First-principles data

When IrSi2 [Fm-3m] (-1.2% uniaxial strain along [001]) is calculated with rSCAN, the theoretical E_g is 0.00 eV.
We ran DFT-LDA on a free-standing 2D crystal of AlLiI4 and found that its ionization energy is 5.99 eV.
When SnSiC2 [P-6m2] is calculated with r2SCAN+rVV10, the mass per unit volume is 4.163 g/cm^3, the mean nearest-neighbour (NN) spacing is 1.945 angstrom, the unit cell dimension a is 3.368 angstrom, the c-axis length is 6.934 angstrom and the average nearest-neighbor distance at the 3-coordinate Sn site is 1.945 angstrom.
We ran r²SCAN on In2YLaO6 [P3m1] and found that its hole eff. mass (directional harmonic avg.) is 5.677 m₀.
When Pd3Mn3AsP2 [P-6] is calculated with PET-OMat-S (machine-learned potential), the minimum optical phonon frequency ω_min at the Γ point (imaginary modes negative) is 53.77 cm-1.
We ran SCAN on W2SSe3 [P-3m1] (P-3m1 order with 5% unlike pairs) (remark: doubtful: it includes the strain energy of another functional's geometry) and found that its formation enthalpy is -0.59 eV atom⁻¹.
When ZrSnSe4 [I-4] (on the lattice of ZrSnS4) is calculated with r2SCAN+rVV10, the theoretical E_g is 1.05 eV.
When AgCs2SbBr6 double perovskite is calculated with GGA-PBEsol, the V/N is 34.1 Å3/atom.
When SrK2C2O6 [R-3m] is calculated with GGA-PBEsol, the static relative permittivity is 7.2.
When RuIrSi2 [P21] is calculated with GGA-PBEsol, the V/N is 13.0 Å3/atom.
We ran r²SCAN on CaTi2O4 [Cmcm] (+1.6% uniaxial strain along [010]) and found that its density of states within about 0.4 eV of the Fermi energy is 0.403 states/eV per atom.
We ran PET-OMat-S (machine-learned potential) on HfTa3NbC5 [Imm2] (+1.5% biaxial strain in the (001) plane, other dimensions held) and found that its strain energy is 10.74 meV/atom and its average in-plane normal stress (+ tensile, − compressive) is 9.701 GPa.
We ran GGA-PBE on AgLaOTe [P3m1] (remark: without LO-TO splitting) and found that its highest-frequency Γ mode without LO–TO splitting is 316 cm-1.
When AlGaN2 [P3m1] (P3m1 order with 12% unlike pairs) is calculated with GGA-PBE, the V/N is 11.2 Å3/atom.
We ran r²SCAN on HfZrGe2O8 [Amm2] and found that its m_e* is 0.30 m₀.
When ScAlN2 [Cm] (-0.5% biaxial strain in the (010) plane) is calculated with r²SCAN, the unit cell dimension a is 17.45 angstrom, the b is 3.330 angstrom, the c-axis length is 5.034 angstrom, the mass per unit volume is 3.406 g/cm^3, the mean nearest-neighbour (NN) spacing is 1.931 angstrom and the shortest Al nearest-neighbour distance is 1.850 angstrom.
When a sheet of HgNiCl4 is calculated with PBEsol+U, the max. atomic spin moment m_s is 1.726 μ_B.
When ScLiF4 [R-3m] is calculated with GW (G0W0 from PBE), the theoretical E_g (direct) is 10.37 eV.
Experimentally, unstrained BiI (C2/m) has a band gap of 0.09 eV (ARPES). When β-BiI [C2/m] (+0.5% biaxial strain in the (100) plane) is calculated with r2SCAN+D3(BJ), the theoretical E_g is 0.90 eV.
We ran PET-OMAD-S (machine-learned potential) on NbTaCN [P4/mmm] (+3% uniaxial strain along [001]) and found that its strain energy is 15.11 meV/atom and its uniaxial stress σ (positive in tension) is 14.09 GPa.
When NbTiZr2N4 [Pmmm] is calculated with MACE-MPA-0 (machine-learned potential), the bulk modulus B_0 is 270 GPa.
We ran GGA-PBE on GaIn3Sb2As2 [P3m1] and found that its formation enthalpy is -0.15 eV atom⁻¹.
We ran r²SCAN on Sn2Pb3Se2Te3 [I4mm] (-3% uniaxial strain along [110]) and found that its hole eff. mass (directional harmonic avg.) is 0.160 m₀.
When ZnCd2Se3 [I-4m2] is calculated with GGA-PBE, the mass per unit volume is 5.279 g/cm^3, the mean nearest-neighbour (NN) spacing is 2.593 angstrom, the unit cell dimension a is 4.263 angstrom, the c-axis length is 18.25 angstrom and the average nearest-neighbor distance at the 4-coordinate Se site is 2.620 angstrom.